Calculated properties

Formula & Space group & Case & Theory & Remark & Result & experimental value \\
\hline
Pt₄P₇Sb & R3 & - & MACE-MPA-0 (machine-learned potential) & without LO-TO splitting & top optical phonon 438 cm-1 & - \\
GaAlSb₂ & P3m1 & - & HSE06@PBE & - & theoretical band gap 0.76 eV & - \\
YGaN2 & Pmc21 & - & DFT (LDA) & - & theoretical band gap 1.21 eV & - \\
CsSi & I4₁/acd & biaxially strained by +2.25% in the (100) plane, cell otherwise fixed & DFT (PBEsol) & - & mean electron mass 0.56 m_e & - \\
Cs₅RbBr₆ & P2/m & uniaxial strain ε = -0.8% along [100] & DFT (PBE) & - & mean electron mass 0.33 m_e & - \\
SrC₂N₂Te₂ & C2/c & - & PET-OMAD-S (machine-learned potential) & - & lowest optical phonon at the zone centre (negative if imaginary) 39.25 cm⁻¹ & - \\
Ba₂ZrTiO₆ & Amm2 & +2% (001) biaxial strain & rigid-ion Morse (force field) & doubtful & energy relative to the unstrained cell 11.03 meV/atom; mean in-plane stress, positive in tension 6.206 GPa & - \\
MgZnSn₂O₆ & R3 & 2 GPa & DFT (PBEsol) & - & hole mass (harmonic mean over directions) 1.976 m_e & - \\
Ni₂AsBr & P4̄m2 & +3.6% strain along [100], no Poisson relaxation & DFT (r2SCAN) & - & theoretical band gap 0.00 eV & - \\
Cu₂NiSn & Pmmn & - & DFT (PBEsol) & - & density of states within about 0.2 eV of the Fermi level 0.416 states/eV per atom & - \\
MgCdO₂ & P3m1 & - & DFT (PBEsol) & - & shear modulus (Hill average) 28.73 GPa; Young's modulus (Hill average) 79.15 GPa; elastic constant C11 138.8 GPa; elastic constant C12 82.57 GPa; elastic constant C13 87.58 GPa & - \\
Ag₂InAlO₄ & P6̄m2 & - & MACE-MPA-0+D3(BJ) (machine-learned potential) & - & shear modulus (Hill average) 47.46 GPa; Young's modulus (Hill average) 127.5 GPa; elastic constant C11 200.5 GPa; elastic constant C12 83.65 GPa; elastic constant C13 74.33 GPa; elastic constant C33 395.2 GPa & - \\
Ga5AlP3As3 & Cm & -1% uniaxial strain along [100] & HSE06@PBE & - & theoretical smallest direct gap 1.837 eV & - \\
3C-SiC & - & uniaxial strain ε = -1.2% along [001] & GW (G₀W₀@PBE) & - & theoretical smallest direct gap 5.605 eV & unstrained SiC (3C, F-43m): smallest direct gap 6.0 eV (298 K) \\
WP2 & C2/m & - & TPSS & - & density of states within about 0.2 eV of the Fermi level 0.296 states/eV per atom & - \\
NaLiTaNbO₆ & R3 & - & DFT (PBEsol) & - & volume 11.3 Å³/atom & - \\
ZrAl & P4/mmm & uniaxial strain ε = -1.6% along [001] & DFT (PBEsol) & - & density of states within about 0.2 eV of the Fermi level 0.751 states/eV per atom; mean Fermi velocity 4.855 10⁵ m/s; energy relative to the unstrained cell 1.782 meV/atom; uniaxial stress, positive in tension -1.908 GPa & - \\
TaRuCo2 & P4/mmm & - & PET-OMat-S (machine-learned potential) & - & volume 13.0 Å³/atom & - \\
HfZrSnGeO₈ & Pm & uniaxial strain ε = -1% along [001] & DFT (PBEsol) & - & theoretical smallest direct gap 2.068 eV & - \\
Ba₂ZrSnO₆ & P4/mmm & - & DFT (PBEsol) & - & mean electron mass 0.31 m_e & - \\
PbSb2O6-type SrSb2O6 & P-31m & -3.6% biaxial strain in the (0001) plane, other dimensions held & PBE0@PBE & - & theoretical band gap 5.97 eV & unstrained SrSb2O6 (P-31m): band gap 5.0 eV (powder, optical) \\
Pb₂In₂O₅ & Ima2 & - & RPBE & doubtful: it includes the strain energy of another functional's geometry & energy of formation -1.09 eV/atom & - \\
Hf₄Cr₃N₇ & C2/m & - & HSE03 & - & net moment 0.57 μB/atom & - \\
TlAsF6 & R-3 & - & DFT (PBE) & - & mean electron mass 0.93 m_e & - \\